{"formula": "W3S5Se", "sg": "P3m1, trigonal", "xc": "HSE06+D3(BJ)", "theoretical minimum direct energy gap [eV]": 1.823}
{"formula": "Al5Ag3", "sg": "Pmmm, orthorhombic", "xc": "DFT-PBEsol", "cell volume per atom [Å^3/atom]": 16}
{"formula": "In3AsSb2", "sg": "Cm, monoclinic", "case": "-0.8% strain applied along the [010] axis", "xc": "DFT (r2SCAN)", "theoretical bandgap energy [eV]": 0.0}
{"formula": "Pt3TcO6", "sg": "Cmmm, orthorhombic", "case": "biaxially strained by +3% in the (010) plane", "xc": "PET-MAD-S 1.6 (machine-learned potential)", "remark": "doubtful: it relaxed to a cell whose proportions differ from the given one's by over 8%", "E_strain [meV atom⁻¹]": 22.59, "⟨σ_∥⟩ (tension positive) [GPa]": 10.60}
{"formula": "Al9Cu4Ni2", "sg": "P-3m1, trigonal", "xc": "DFT (r2SCAN)", "lattice parameter a [angstrom]": 4.085, "cell parameter along the c axis [angstrom]": 14.68, "theoretical density [g/cm^3]": 4.808, "mean nearest-neighbor separation [angstrom]": 2.421, "smallest first-neighbour distance of nickel [angstrom]": 2.388, "d_max from Ni to its first coordination shell [angstrom]": 2.754}
{"formula": "Fe4TiMg", "sg": "F-43m, cubic", "case": "+1% strain applied along the [111] axis", "xc": "SevenNet-0 (machine-learned potential)", "cell volume per atom [Å^3/atom]": 13}
{"formula": "ZrCuF6", "sg": "P-3, trigonal", "xc": "rev-vdW-DF2", "cell volume per atom [Å^3/atom]": 14}
{"formula": "AlCu2Ti", "sg": "P4/mmm, tetragonal", "xc": "DFT-PBEsol", "c13 [GPa]": 119.3, "c33 [GPa]": 183.7, "c44 [GPa]": 109.3, "highest spin magnetic moment among all atomic sites [μ_B]": 0.521, "Poisson's ratio from the Hill-averaged bulk and shear moduli": 0.293, "polycrystalline longitudinal elastic wave velocity v_l [km s⁻¹]": 5.994}
{"formula": "AlLuH6", "sg": "R-3m, rhombohedral", "xc": "DFT (r2SCAN)", "remark": "doubtful", "reciprocal of the direction-averaged inverse hole effective mass [m0]": 0.464}
{"formula": "MgB4", "sg": "Pnma, orthorhombic", "case": "biaxially strained by +2.4% in the (001) plane", "xc": "hybrid DFT (HSE06)", "cell volume per atom [Å^3/atom]": 9, "expt.": "unstrained MgB4 (Pnma): volume = 9.04 Å³/atom (diffraction)"}
{"formula": "Mn2PbSTe2", "sg": "Imm2, orthorhombic", "xc": "SCAN", "remark": "not the ground state", "net spin moment [μB/atom]": 1.7}
{"formula": "VSb3S8", "sg": "R-3m, rhombohedral", "xc": "vdW-DF2", "ΔE_f [eV atom⁻¹]": -0.4}
{"formula": "Ru3Ir3W2", "sg": "P-3m1, trigonal", "xc": "DFT-PBEsol", "remark": "without LO-TO splitting", "highest optical phonon frequency at Γ [cm⁻¹]": 269}
{"formula": "ZrMo2O8", "sg": "P-3m1", "case": "at 6 GPa", "xc": "r2SCAN+rVV10", "remark": "doubtful", "electron band mass [m0]": 0.87}
{"formula": "Hf4BP3", "sg": "Pm-3m, cubic", "xc": "DFT-PBEsol", "N(E) within ~0.2 eV of E_F [states/eV per atom]": 0.334, "Voigt–Reuss–Hill shear modulus [GPa]": 96.42, "Young's modulus E in the Hill approximation [GPa]": 241.9, "c11 [GPa]": 407.0, "c12 [GPa]": 43.08, "c44 [GPa]": 61.21}
{"formula": "RuPrNaH6", "sg": "P4/nmm, tetragonal", "xc": "PBEsol+DMFT", "largest screened d-shell local moment in the paramagnetic phase [μ_B]": 0.042, "largest instantaneous d-shell magnetic moment [μ_B]": 1.303}
{"formula": "Ta2W3Nb2", "sg": "R-3m", "xc": "DFT (r2SCAN)", "bulk modulus B [GPa]": 240}
{"formula": "In4Ir", "sg": "Im-3m, cubic", "xc": "DFT-PBEsol", "cell volume per atom [Å^3/atom]": 24}
{"formula": "Mg5CdS5Se", "sg": "P3m1, trigonal", "xc": "PET-OMAD-S (machine-learned potential)", "Voigt–Reuss–Hill shear modulus [GPa]": 15.07, "Young's modulus E in the Hill approximation [GPa]": 41.38, "c11 [GPa]": 76.24, "c12 [GPa]": 47.65, "c13 [GPa]": 40.27, "c33 [GPa]": 77.77}
{"formula": "AlScY2O6", "sg": "R-3, rhombohedral", "case": "+0.8% strain applied along the [0001] axis", "xc": "DFT-PBEsol", "strain averaged over the two transverse directions [%]": -0.099}
{"formula": "WTl2Br6", "sg": "Fm-3m, cubic", "xc": "DFT (LDA)", "N(E) within ~0.2 eV of E_F [states/eV per atom]": 0.892}
{"formula": "MoWS3Se", "case": "nanosheet, uniaxial ΔL/L_0 = -1% along the in-plane direction orthogonal to a shortest lattice vector", "xc": "DFT (r2SCAN)", "electron band mass [m0]": 0.41}
{"formula": "AlPb2Mn5", "sg": "I4/mmm, tetragonal", "xc": "hybrid DFT (HSE06)", "remark": "doubtful: it relaxed to a cell whose proportions differ from the given one's by over 8%", "c13 [GPa]": 41.31, "c33 [GPa]": 32.90, "c44 [GPa]": 27.58, "highest spin magnetic moment among all atomic sites [μ_B]": 4.381, "Poisson's ratio from the Hill-averaged bulk and shear moduli": 0.328, "polycrystalline longitudinal elastic wave velocity v_l [km s⁻¹]": 2.846}
{"formula": "Ga5Hf3", "sg": "Pmmm, orthorhombic", "xc": "DFT (r2SCAN)", "cell volume per atom [Å^3/atom]": 17}